First-principles data

| Compound | Space group | System | Method | Remark | Result | expt. |
|---|---|---|---|---|---|---|
| Sr₂BaTe₃ | C2/c | - | HSE | - | theoretical band-gap energy 2.4 eV | - |
| CuCo₇ | R3̄m | - | GGA-PBEsol | - | bulk elastic modulus 230 GPa | - |
| Sc₅Si₃ (1 0 1) | I4/mcm | film thickness 11.9 Å | rev-vdW-DF2 | doubtful: it includes the strain energy of another functional's geometry | surface energy σ 1.5 J/m^2 | - |
| GaIrY | Pnma | Sc substituting for Y (Sc_Y), on 1 of 8 sublattice sites | r2SCAN+SOC | doubtful: it includes the strain energy of another functional's geometry | substitutional energy 0.1 eV | - |
| Ba2InO4 | I4/mmm | (100) surface, 10.5 Å film | DFT-LDA | - | vacuum work function 4.5 eV | - |
| GaNiV₄ | Cmmm | - | r²SCAN | - | ΔEf -0.2 eV per atom | - |
| NiIr₃ | Pmmm | - | HSEsol | - | electronic DOS in a window of about ±0.2 eV centered on the Fermi energy 0.829 states/eV per atom; mean Fermi speed 4.630 10⁵ m/s | - |
| Sn₃In (1 0 0) | I4/mmm | film thickness 9.3 Å | r²SCAN | - | electronic DOS in a window of about ±0.2 eV centered on the Fermi energy 0.472 states/eV per atom | - |
| Te | Pm3̄m | - | r²SCAN | - | lattice constant a 3.187 Å; crystal density 6.544 g/cm³; mean distance to the closest neighbouring atom 3.187 Å; shortest interatomic distance 3.187 Å | Te (rhombic (as listed), metallic): density = 6.25 g/cm³ |
| tetragonal SrTiO3 | I4/mcm | Bi substituting for Sr, 25% Bi | WC | - | theoretical largest Eg near the Fermi energy 2.380 eV; theoretical HOMO-LUMO gap 0.000 eV | SrTiO3 (perovskite, I4/mcm): band gap = 3.25 eV (single crystal, 8 K, time-gated photoluminescence) |
| Mg2Hf2Pt4Sb3As | C2 | - | r²SCAN | - | volume per atom 21 Å3/atom | - |
| ZrCaAs₂O₈ | C2/m | - | GGA-PBEsol | - | average electron effective mass 0.80 m_e | - |
| BiYO₂I₂ | P4mm | freestanding sheet, 3 layers thick | HSEsol | - | theoretical lowest direct band-gap energy E_dir 2.419 eV | - |
| Zn₃Ni₂PtZr₃ | P31m | neutral Zn antisite on the Zr site (Zn_Zr), 27-atom cell, chemical potentials of the pure elements | MACE-MPA-0 (machine-learned potential) | - | defect formation enthalpy ΔHf 1.5 eV | - |
| CoYGe₂ | Cmcm | - | GGA-PBEsol | - | volume per atom 17 Å3/atom | - |
| ordered In₀.₄Al₀.₆N | R3m | Ga substituting for In (Ga_In) (site 2 of 2), on 1 of 6 sublattice sites | r²SCAN | - | theoretical largest Eg near the Fermi energy 1.618 eV; theoretical HOMO-LUMO gap 1.618 eV | - |
| Ga₃PtSc₂YGe₂ (0 1 0) | Amm2 | film thickness 11.9 Å | GGA-PBEsol | - | electronic DOS in a window of about ±0.2 eV centered on the Fermi energy 0.245 states/eV per atom | - |
| hexagonal SnFe₃ | - | - | GGA-PBEsol | - | electronic DOS in a window of about ±0.4 eV centered on the Fermi energy 0.780 states/eV per atom; spin polarization around the Fermi energy -24.56 %; maximum local spin moment 2.217 μ_B | ordered moment = 2.2 μB (for Fe, saturation magnetisation) |
| CuLaO₃ | P2₁/c | - | GGA-PBEsol | - | lowest optical phonon frequency at Γ (imaginary shown as negative) 61.41 cm-1 | - |
| ordered In₀.₃₇₅Ga₀.₆₂₅P₀.₂₅As₀.₇₅ | Cm | - | HSE | - | theoretical largest Eg near the Fermi energy 0.646 eV; theoretical HOMO-LUMO gap 0.646 eV | - |
| wurtzite MgSe | - | C substituting for Se (C_Se), on 1 of 24 sublattice sites | r²SCAN | doubtful: differences from other cells or methods may come from unequal k-meshes, smearings or other settings | maximum local spin moment 1.199 μ_B | - |
| ZrSc₄N₅ (0 1 0) | Immm | film thickness 8.9 Å | PET-MAD-S 1.6 (machine-learned potential) | - | surface energy σ 1.5 J/m^2 | - |
| scheelite ZrGeO₄ (1 0 1) | - | film thickness 13.3 Å | TASK | - | CBM depth below vacuum 1.4 eV | - |
| Mn3Si | Fm-3m | - | PET-OMat-S (machine-learned potential) | - | volume per atom 11 Å3/atom | volume = 11.71 Å³/atom (diffraction) |